1. SnSSe (space group P-3m1), -0.8% biaxial strain in the (0001) plane: PBE+D3(BJ) (remark: without LO-TO splitting) highest zone-center phonon frequency 326 cm⁻¹
2. Cu2Ir (space group P-3m1): PBE (remark: without LO-TO splitting) highest zone-center phonon frequency 238 cm⁻¹
3. MgZnSe2 (space group P3m1): PBE (remark: without LO-TO splitting) highest zone-center phonon frequency 282 cm⁻¹
4. rutile SnO2 (space group P42/mnm), biaxially strained by +0.75% in the (110) plane: LDA (remark: without LO-TO splitting) highest zone-center phonon frequency 732 cm⁻¹ [measured: unstrained SnO2 (P42/mnm): highest zone-centre phonon 781 cm⁻¹ (Raman)]
5. ZnCdTe2 (space group P3m1), biaxially strained by -0.75% in the (0001) plane: PBEsol+D3 (remark: without LO-TO splitting) highest zone-center phonon frequency 195 cm⁻¹
6. Pt3IrSi4 (space group Pm): PET-OMat-S (machine-learned potential) (remark: without LO-TO splitting) highest zone-center phonon frequency 422 cm⁻¹
7. Zn4SSe3 (space group R3m): Stillinger-Weber (force field) (remark: without LO-TO splitting) highest zone-center phonon frequency 440 cm⁻¹
8. CrMgO2 (space group R-3m): PET-OMat-S (machine-learned potential) (remark: not the ground state; without LO-TO splitting) highest zone-center phonon frequency 507 cm⁻¹
9. Ge3Si (space group P3m1), sheared by +2.25% between the [0001] and [11-20] axes: Tersoff (force field) (remark: without LO-TO splitting) highest zone-center phonon frequency 432 cm⁻¹
10. AlCuO2 (space group P3m1): SevenNet-0 (machine-learned potential) (remark: without LO-TO splitting) highest zone-center phonon frequency 818 cm⁻¹ [measured: AlCuO2 (delafossite, R-3m): highest zone-centre phonon 767 cm⁻¹ (powder, Raman spectroscopy)]
11. Ge3N4 (space group I-43d): revPBE+D3(BJ) (remark: without LO-TO splitting) highest zone-center phonon frequency 825 cm⁻¹ [measured: Ge3N4 (Fd-3m): highest zone-centre phonon 854 cm⁻¹ (polycrystal, Raman)]
12. In2PAs (space group P-4m2), at 0.5 GPa: PET-OMAD-S (machine-learned potential) (remark: without LO-TO splitting) highest zone-center phonon frequency 301 cm⁻¹